Computed values

| Formula | Space group | experimental value | Functional | Result |
|---|---|---|---|---|
| CaZn2 | Imma | a = 4.591, b = 7.337, c = 7.667 Å (on the paper's own axes) | optB88-vdW | lattice constant a 4.540 Å; lattice constant b 7.299 Å; lattice constant c 7.533 Å |
| monoclinic KLuW2O8 | - | a = 10.576, b = 10.214, c = 7.487 Å (single crystal, single-crystal X-ray diffraction, on the paper's own axes) | vdW-DF3-opt2 | lattice constant a 10.635 Å; lattice constant b 10.260 Å; lattice constant c 7.476 Å; cell angle β 130.77 degrees |
| YBCO-124 (Ba2YCu4O8) | - | a = 3.871, b = 27.231, c = 3.84 Å (295 K, diffraction, on the paper's own axes) | r2SCAN+D4 | lattice constant a 3.849 Å; lattice constant b 26.991 Å; lattice constant c 3.844 Å |
| OsO2 | P4_2/mnm | a = 4.52, c = 3.2 Å (C4 (rutile) type) | PBE | lattice constant a 4.508 Å; lattice constant c 3.207 Å |
| A15 Nb3Al | Pm-3n | a = 5.187 Å (A15, pressed powder fired in helium) | PBEsol | lattice constant a 5.142 Å |
| K2Sn2S5 | C2/c | - | r2SCAN+rVV10 | lattice constant a 11.040 Å; lattice constant b 7.705 Å; lattice constant c 11.628 Å; cell angle β 108.19 degrees |
| zero-dimensional perovskite Cs4PbBr6 | R-3c | a = 13.719, c = 17.308 Å (trigonal zero-dimensional halide, powder, 298 K, hexagonal setting, synchrotron XRD) | B3LYP | lattice constant a 14.299 Å; lattice constant c 17.764 Å |
| C40 NbSi2 | P6222 | a = 4.79, c = 6.58 Å (C40) | rev-vdW-DF2 | lattice constant a 4.806 Å; lattice constant c 6.607 Å |
| OsO4 | C2/c | - | LDA | lattice constant a 8.983 Å; lattice constant b 4.267 Å; lattice constant c 8.145 Å; cell angle β 116.47 degrees |
| CdCr2Se4 spinel | - | a = 10.755 Å (spinel) | PBEsol | lattice constant a 10.676 Å |
| cubic perovskite KNbO3 | - | a = 4.02 Å (perovskite, cubic perovskite cell) | BLYP | lattice constant a 4.061 Å |
| pyrophanite (MnTiO3) | R-3 | a = 5.137 Å (ilmenite, 298 K) | HSEsol | lattice constant a 5.082 Å; lattice constant c 14.139 Å |
| K2CuNbS4 | Fddd | a = 5.585, b = 13.132, c = 23.126 Å (diffraction, on the paper's own axes) | LAK | lattice constant a 5.606 Å; lattice constant b 13.217 Å; lattice constant c 23.051 Å |
| CsYZnSe3 | Cmcm | a = 4.141, b = 15.815, c = 10.928 Å (153 K, diffraction, on the paper's own axes) | r2SCAN | lattice constant a 4.156 Å; lattice constant b 16.064 Å; lattice constant c 10.977 Å |
| orthorhombic perovskite LaGaO3 | - | a = 5.492 Å (295 K, diffraction, on the paper's own axes) | revTPSS | lattice constant a 5.514 Å; lattice constant b 7.800 Å; lattice constant c 5.539 Å |
| Heusler Ni2MnSn | Fm-3m | a = 6.05 Å (L2_1 Heusler) | revPBE | lattice constant a 6.104 Å |